Comparing methods with experiment: volume

CuC10N2H6I4Br2 (P-1)
- expt.: 18.18 Å³/atom (293 K, diffraction)
- calculated, r2SCAN+D3(BJ): 17.76 Å³/atom
- calculated, r2SCAN+rVV10: 17.5 Å³/atom
- calculated, rVV10: 17.52 Å³/atom

NaNiF3 (Pnma)
- expt.: 11.42 Å³/atom (diffraction)
- calculated, PBE+U: 11.77 Å³/atom
- calculated, PBE: 11.82 Å³/atom
- calculated, r2SCAN+U: 11.29 Å³/atom
- calculated, r2SCAN: 11.21 Å³/atom
- calculated, r2SCAN+rVV10: 11.04 Å³/atom

β-Ca3Al2N4
- expt.: 13.42 Å³/atom (293 K, diffraction)
- calculated, HSE06: 13.23 Å³/atom
- calculated, r2SCAN: 13.25 Å³/atom
- calculated, r2SCAN+rVV10: 13.12 Å³/atom
- calculated, PET-MAD-S 1.6+D3(BJ) (machine-learned potential): 13.09 Å³/atom
- calculated, PBE: 13.52 Å³/atom
- calculated, PET-OMat-S (machine-learned potential): 13.56 Å³/atom

BiCdSe2Br (Pnma)
- expt.: 27.14 Å³/atom (293 K, diffraction)
- calculated, r2SCAN+rVV10: 27.06 Å³/atom
- calculated, HSE06+D3: 25.96 Å³/atom
- calculated, PBE: 28.7 Å³/atom

PtSe2 (P-3m1)
- expt.: 20.18 Å³/atom (diffraction)
- calculated, PBEsol: 19.83 Å³/atom
- calculated, rVV10: 21.91 Å³/atom
- calculated, optB88-vdW: 21.35 Å³/atom
- calculated, SCAN: 22.88 Å³/atom
- calculated, r2SCAN: 23.26 Å³/atom
- calculated, HSEsol: 21.19 Å³/atom
- calculated, LAK: 24.1 Å³/atom
- calculated, vdW-DF-cx: 20 Å³/atom

Nb2O2F3 (C2/c)
- expt.: 12.79 Å³/atom (296 K, diffraction)
- calculated, SevenNet-0 (machine-learned potential): 13.69 Å³/atom
- calculated, r2SCAN: 12.91 Å³/atom
- calculated, PET-MAD-S 1.6 (machine-learned potential): 12.88 Å³/atom
- calculated, PBE: 13.15 Å³/atom
- calculated, PBEsol: 12.79 Å³/atom
- calculated, r2SCAN+rVV10: 12.73 Å³/atom

CoTe6O13 (R-3)
- expt.: 14.15 Å³/atom (298 K, diffraction)
- calculated, r2SCAN+U: 14.39 Å³/atom

Cd(H2PO2)2 (C2/c)
- expt.: 12.05 Å³/atom (293 K, diffraction)
- calculated, r2SCAN+rVV10: 11.7 Å³/atom
- calculated, r2SCAN+D4: 11.8 Å³/atom

Cs6AlSb3 (P21/m)
- expt.: 44.02 Å³/atom (diffraction)
- calculated, r2SCAN: 45.38 Å³/atom
- calculated, r2SCAN+rVV10: 43.52 Å³/atom
- calculated, PET-OMat-S (machine-learned potential): 46.85 Å³/atom
- calculated, PBEsol: 42.91 Å³/atom
- calculated, HSE06: 45.82 Å³/atom

Cu2Zn(PO4)(OH)3·2H2O (P21/c)
- expt.: 9.18 Å³/atom (296 K, diffraction)
- calculated, r2SCAN+U: 9.06 Å³/atom
- calculated, r2SCAN: 9.05 Å³/atom

hexagonal CsAlF4
- expt.: 16.12 Å³/atom (diffraction)
- calculated, HSE06: 16.46 Å³/atom
- calculated, PBE: 16.98 Å³/atom

Bi6O7Cl3F (Pnma)
- expt.: 17.76 Å³/atom (diffraction)
- calculated, r2SCAN: 17.81 Å³/atom